PET-OMat-S (machine-learned potential) gives Ni2OSe (P4/mmm, No. 123) a volume of 13.8 A^3/atom.
PET-OMAD-S (machine-learned potential) gives scheelite O4SrW ((001)-plane biaxial strain: -4.5%) a volume of 13.7 A^3/atom.
PET-OMat-S (machine-learned potential) predicts that AlAs3In6P4 (R3m, No. 160) (-0.5% [0001] uniaxial strain) has a volume of 26.8 A^3/atom.
PET-OMat-S (machine-learned potential) gives MnNaO2 (P-1, No. 2) a volume of 11.3 A^3/atom. Experimentally, MnNaO2 (C2/m) has a volume of 10.70 Å³/atom (diffraction).
DFT (PBEsol) gives GaAlO3 (Pmn21) a volume of 14.2 A^3/atom.
DFT (PBEsol) gives O2Si (Pccn, No. 56) ((100)-plane biaxial strain: -0.8%) a volume of 13.7 A^3/atom. Experiment gives unstrained O2Si (P3121) a volume of 12.62 Å³/atom (diffraction).
DFT (PBEsol) predicts that BaCl2 (Pnma, No. 62) has a volume of 28.2 A^3/atom. In experiments on it, the volume is 29.24 Å³/atom (diffraction).
PET-OMAD-S (machine-learned potential) gives GaO6Sc3 (R3, No. 146) a volume of 11.1 A^3/atom.
GFN1-xTB (tight binding) predicts that Al5As4Sb (R3m, No. 160) (-0.8% [0001] uniaxial strain) has a volume of 22.3 A^3/atom.
PBE+U gives Ca4MnO6 (R-3c) a volume of 12.6 A^3/atom.
PBE+D3(BJ) gives Ga2In2Se3Te (P3m1, No. 156) ((0001)-plane biaxial strain: -2.4%) a volume of 27.3 A^3/atom.
DFT (PBE) predicts that GeNiPt5Si5 (Pm, No. 6) has a volume of 14.6 A^3/atom.
DFT (PBEsol) gives AgCuO (Cmcm, No. 63) a volume of 13.2 A^3/atom.
PET-OMAD-S (machine-learned potential) predicts that Hf4Mo2BN (P-3m1) has a volume of 15.6 A^3/atom.
PET-OMat-S (machine-learned potential) predicts that TiWSi4 (Amm2) has a volume of 14.2 A^3/atom.
GFN1-xTB (tight binding) gives PbSe (I4/mmm, No. 139) a volume of 26.0 A^3/atom. When PbSe (Fm-3m) is measured, the volume is 28.71 Å³/atom (diffraction).
DFT (PBE) predicts that Ag9AuIn2 (Cmmm, No. 65) (pressure: 6 GPa) has a volume of 17.5 A^3/atom.
DFT (PBE) predicts that As3PPb6 (R-3m, No. 166) has a volume of 33.9 A^3/atom.
PBE+D3 predicts that 2H delafossite AlCuO2 (pressure: 15 GPa) has a volume of 9.3 A^3/atom. Experimentally, AlCuO2 (P63/mmc) at ambient pressure has a volume of 9.99 Å³/atom (diffraction).
DFT (PBEsol) gives Sc2O2Se (I4/mmm) (at 15 GPa) a volume of 12.9 A^3/atom.
DFT (PBEsol) gives GaP (R-3m, No. 166) a volume of 20.7 A^3/atom. As measured, GaP (F-43m) has a volume of 20.24 Å³/atom (diffraction).
DFT (PBE) predicts that Ni3PtSi4 (Cmc21, No. 36) (+0.8% [010] uniaxial strain) has a volume of 13.1 A^3/atom.
DFT (PBE) gives CSiTaTi (R3m, No. 160) (pressure: 4.5 GPa) a volume of 13.3 A^3/atom.
DFT (PBEsol) gives Co3Ge2SiTi3 (P-6, No. 174) (pressure: 8 GPa) a volume of 12.5 A^3/atom.
EAM (force field) predicts that dhcp Al (P63/mmc, No. 194) has a volume of 16.9 A^3/atom. As measured, Al (Fm-3m) has a volume of 16.41 Å³/atom (diffraction).
SevenNet-l3i5 (machine-learned potential) predicts that fcc Pt has a volume of 15.7 A^3/atom. Experimentally, it has a volume of 15.09 Å³/atom (diffraction).
vdW-DF2 gives zinc-blende AlP ((111)-plane biaxial strain: +1%) a volume of 22.3 A^3/atom.
PBE+U predicts that Gd2IrZn3 (P63/mmc, No. 194) has a volume of 19.0 A^3/atom.
SevenNet-0 (machine-learned potential) predicts that Sn4C3Ge (P-43m) has a volume of 18.8 A^3/atom.
DFT (PBE) gives AgAuGa2 (Fm-3m, No. 225) (pressure: 3 GPa) a volume of 17.4 A^3/atom.
optB88-vdW gives Bi3GeSbSe7 (P3m1, No. 156) a volume of 28.1 A^3/atom.
PET-OMAD-S+D3(BJ) (machine-learned potential) gives Co2GeSi (P21, No. 4) ((001)-plane biaxial strain: +3%) a volume of 11.3 A^3/atom.